DFT results

r2SCAN predicts that trigonal Sr8LaMn in No. 164 has a density of 2.88 g cm⁻³, a cohesive energy of 2.14 eV/atom and an electronic DOS g(EF) of 0.70 per eV per atom.

r2SCAN gives YbOBr in P4/nmm a V/N of 20 Å³/atom. Experimentally, it has a volume of 19.84 Å³/atom (diffraction).

r²SCANh gives tetragonal CrS in No. 129 a calculated min. direct gap of 1.21 eV and a density of 3.42 g cm⁻³. As measured, CrS (monoclinic, C2/c) has a density of 4.09 g/cm³ (theoretical density).

r2SCAN predicts that Mn4Pt3ThO12 in Im-3 has a formation energy from the elements of -1.8 eV/atom.

r2SCAN gives NaLiTa2O6 in R3 (no spin) a V/N of 12 Å³/atom.

r²SCAN+rVV10 predicts that tetragonal TlInSnTe4 in No. 82 has a net spin moment of 0.0 μB/atom.

HSE06 gives rhombohedral FrIF in No. 166 a calculated min. direct gap of 3.25 eV.

rev-vdW-DF2 predicts that tetragonal Ti2PtH2 in No. 139 has a formation energy from the elements of -0.7 eV/atom.

PBE predicts that orthorhombic BaMgAu in No. 62 has a B0 of 26 GPa.

r2SCAN predicts that monoclinic Tm(SeO3)Br in No. 11 has a formation energy from the elements of -2.1 eV/atom.

r²SCAN+D4 predicts that monoclinic OH2I2 in No. 4 has a net spin moment of 0.0 μB/atom.

HSE06 predicts that BaSr2Cl6 in P-3m1 has a calculated electronic band gap of 6.7 eV.

PBE predicts that ErSi in Cmcm (remark: 4f moments left out) has a net spin moment of 0.0 μB/atom.

HSE06 predicts that cubic Ra2LaPaO6 in No. 225 has a net spin moment of 0.0 μB/atom.

HSE06 gives tetragonal SrLu2PtO5 in No. 127 a calculated min. direct gap of 4.39 eV.

r2SCAN gives orthorhombic ReCoIr4 in No. 38 a max. atomic moment of 1.82 μB, a saturation magnetization of 0.00 T, an abs((N_↑ − N_↓)/(N_↑ + N_↓)) at EF of 0.0 % and a ferromagnetic stabilization energy relative to the lowest competing magnetic order of -33 meV per magnetic atom.